Calculated properties

La2Ni2Cu4P5 in I4/mmm, tetragonal / GGA-PBE / highest spin magnetic moment among all atomic sites: 0.000 μB
oP10-FeB4, external pressure of 7.5 GPa / GGA-PBE / electronic density of states near the Fermi level (within about 0.2 eV): 0.328 states/eV per atom
anatase HfO2, +1% (001) biaxial strain, out-of-plane dimension fixed / GGA-PBEsol / average nearest-neighbor distance: 2.067 Å / shortest center-to-vertex distance in the Hf coordination polyhedron: 2.067 Å / d_max from Hf to its first coordination shell: 2.120 Å
AsSbSeTe2 in P2_1/m, monoclinic / PBE+D3(BJ) / volume per atom: 27.5 Å³ per atom
ordered Hf0.5Ti0.5O2 in Pmmn, orthorhombic / MACE-MPA-0 (machine-learned potential) / formation enthalpy: -3.33 eV/atom [observed: HfTiO4 (orthorhombic alpha-PbO2 type, disordered, Pbcn): formation enthalpy = -2034 kJ/mol (powder, 298 K, oxide-melt solution calorimetry with tabulated oxide enthalpies)]
Hf2Au in I4/mmm / r²SCAN / electronic density of states near the Fermi level (within about 0.2 eV): 0.305 states/eV per atom / average Fermi velocity: 5.537 10⁵ m/s
In3Na5O4 in I4/mmm, tetragonal / MACE-MPA-0 (machine-learned potential) / formation enthalpy: -1.03 eV/atom
LaOBiTe2 in P4/nmm, tetragonal / PBE+D3(BJ) / volume per atom: 28.6 Å³ per atom
anti-CdI2-type Ti2O, -4.5% (0001) biaxial strain, out-of-plane dimension fixed / GFN1-xTB (tight binding) (remark: without LO-TO splitting) / ω_max(Γ): 376 cm-1
Cu3In2AlO6 in P-3m1, +1% biaxial strain in the (10-10) plane, other dimensions held / GGA-PBEsol (remark: doubtful) / hole effective mass (harmonic mean over directions): 2.342 m_0
MgZn5O6 in Cm, monoclinic / GGA-PBE / hole effective mass (harmonic mean over directions): 0.601 m_0
SiC2 in P-3m1, +1% biaxial strain in the (0001) plane / GGA-PBEsol (remark: without LO-TO splitting) / ω_max(Γ): 1171 cm-1
MgCdZn2O4 in Amm2 / SevenNet-0 (machine-learned potential) / energy relative to the ordered Pm structure: -0.355 meV per atom
Fe7W in Im-3m / LDA / volume per atom: 11.1 Å³ per atom
V2H in C222 / LAK (remark: doubtful: it includes the strain energy of another functional's geometry) / formation enthalpy: -0.18 eV/atom
AuAg7InGa in Pm, monoclinic / GGA-PBEsol / volume per atom: 17.2 Å³ per atom